{"compound": "β-beryllium oxide", "method": "GW (G0W0@PBEsol)", "computed band-gap energy [eV]": 9.95, "expt.": "BeO (wurtzite, P63mc): band gap = 10.6 eV"}
{"compound": "W2TaTi", "space_group": "P4mm, no. 99", "method": "r2SCAN", "lowest zone-center optical phonon frequency (negative if imaginary) [cm-1]": 110.1, "phonon contribution to the basal-plane electrical resistivity at 300 K [micro-ohm cm]": 18.63, "300 K lattice-scattering resistivity along c [micro-ohm cm]": 30.53, "e-ph coupling constant": 0.831, "electron mean free path at 300 K [nm]": 3.521}
{"compound": "Ag2Sc", "space_group": "I4/mmm, no. 139", "method": "PBEsol", "D_calc [g/cm^3]": 8.014, "mean distance to the closest neighbouring atom [Å]": 2.878, "unit-cell edge length a [Å]": 3.503, "lattice constant c [Å]": 8.805, "average nearest-neighbor distance at the 10-coordinate Ag site [Å]": 2.890, "expt.": "a = 3.519, c = 8.992 Å (MoSi2 type)"}
{"compound": "rock-salt NbC", "space_group": "Fm-3m", "system": "+1.6% biaxial strain in the (001) plane, other dimensions held", "method": "r2SCAN", "electronic DOS in a window of about ±0.2 eV centered on the Fermi energy [states/eV per atom]": 0.369, "mean magnitude of the group velocity on the Fermi surface [10⁵ m/s]": 8.179, "orientationally averaged unscreened plasma frequency [eV]": 7.475, "ab-plane unscreened plasma frequency [eV]": 7.464, "c-axis Drude plasma frequency [eV]": 7.498, "mean ρ_0 × λ over crystal directions [10⁻¹⁶ Ω m²]": 7.306}